DFT results

2H-CuGaO2 [P6_3/mmc]
functional: PBEsol+D4
remark: without LO-TO splitting
ω_max(Γ): 763 cm^-1
lab value: CuGaO2 (rhombohedral delafossite, R-3m): highest zone-centre phonon = 729 cm⁻¹ (Raman spectroscopy)